Crystal, Space group, System, Functional, Remark, Result, measured
cuprous iodide, #156, "isolated sheet, 3 monolayers", HSE06 hybrid DFT, -, calculated smallest valence-to-conduction band gap at the same k-point 3.077 eV, bulk CuI (F-43m): band gap 3.12 eV
cadmium metastannate, #12, "(0 0 1)-oriented surface, 14.4 Å thick film", DFT (PBE), -, electron affinity 6.2 eV, -
Sc2InN3, #164, "neutral interstitial Li atom (Li_i), 48-atom supercell", r2SCAN meta-GGA, -, max. displacement of host atoms 0.308 Å, -
HT-clinoenstatite magnesium metasilicate, -, "(0 0 1)-oriented surface, 7.4 Å thick film", DFT-LDA, doubtful: it includes the strain energy of another functional's geometry, surface energy 1.5 J/m², -
Zr5C2N3, #12, "(1 0 0)-oriented surface, 7.3 Å thick film", DFT (PBEsol), -, average nearest-neighbor distance 2.173 Å; film thickness (nucleus to nucleus) 6.432 Å; shortest interatomic contact 2.103 Å, -
ZrNbN2, Pmma, -, DFT (PBEsol), -, unit cell dimension a 5.469 Å; unit-cell edge length b 3.057 Å; cell length c 5.298 Å, -
Cd2Hg3Se2Te3, #8, "(0 1 0)-oriented surface, 9.2 Å thick film", r2SCAN+rVV10, -, VBM depth below vacuum 5.5 eV, -
ZrSe3, P21/m, "sheet, 1 layer", r2SCAN+rVV10, -, calculated band-gap energy 0.5 eV, "bulk ZrSe3 (ZrSe3 type, P21/m): optical gap 1.2 eV (optical absorption)"
Li2AuNiO4, #119, "(1 0 0)-oriented surface, 6.5 Å thick film", PW91, -, surface energy 0.4 J/m², -
Ga2Al4PAs5, Cm, "neutral As-on-Al antisite (site 4 of 4), 36-atom cell, from the pure elements", PBE+D4, doubtful: it includes the strain energy of another functional's geometry, E_f 2.3 eV, -
GaAlAs2, #156, "neutral vacancy on the Al sublattice (V_Al) (site 3 of 3), 36-atom supercell", DFT (PBEsol), -, mean radial displacement of the defect's first coordination shell (positive outward) -0.282 Å; max. displacement of host atoms 0.330 Å, -
α-stannous oxide, -, -, PBE+D3(BJ), -, mean density of states in a window of roughly ±0.4 eV centred on EF 0.043 states/eV per atom, -
Y3ScIn2N6, #47, -, DFT-LDA, doubtful: it includes the strain energy of another functional's geometry, E_f -1.4 eV per atom, -
Au2Ag, #164, -, DFT-LDA, -, mean density of states in a window of roughly ±0.2 eV centred on EF 0.272 states/eV per atom; mean Fermi velocity ⟨vF⟩ 12.82 10⁵ m/s, -
lithium hydride, #225, -, DFT (PBEsol), -, static εr 14, static permittivity 12.9
Hf3C2N, #71, "neutral interstitial H atom (H_i), 30-atom supercell", rev-vdW-DF2, -, mean density of states in a window of roughly ±0.4 eV centred on EF 0.192 states/eV per atom, -
Fe2Ni2AsP, R-3m, "(11-20) surface, 7.4 Å film", DFT (PBEsol), -, magnetic moment per atom 0.5 μB/atom, -
chalcopyrite copper aluminum sulfide, #122, "neutral Cu self-interstitial (Cu_i), 32 atoms per supercell, pure elements as reference", SevenNet-0 (machine-learned potential), -, E_f 1.8 eV, -
B27 titanium monosilicide, -, -, DFT-LDA, -, mean density of states in a window of roughly ±0.2 eV centred on EF 0.290 states/eV per atom, -
tantalum mononitride, -, "film, in (11-20) orientation,, around 7 Å in thickness", HSE06 hybrid DFT, -, calculated band-gap energy 0.0 eV, -
Ni2Si, Pnma, "neutral Ni vacancy (site 1 of 2), 24-atom cell, Si-rich", r2SCAN meta-GGA, doubtful: it includes the strain energy of another functional's geometry, E_f 0.4 eV, -
Ba2ZrSnO6, #123, "neutral vacancy on the Sn sublattice (V_Sn), 40 atoms per supercell, pure elements as reference", DFT (PBE), -, E_f 10.6 eV, -
MgFe2O4, I41/amd, "neutral Mg-on-Fe antisite, 28-atom cell", DFT (PBEsol), "doubtful: the moment doesn't fit the electron count, so bands are partly filled on this k-mesh", cell spin magnetic moment 5.895 μ_B; largest local magnetic moment (spin contribution) 3.685 μ_B, -
CdMnSeTe, #160, "(11-20)-oriented surface, 8.7 Å thick film", DFT (PBEsol), not the ground state, surface energy 0.3 J/m², -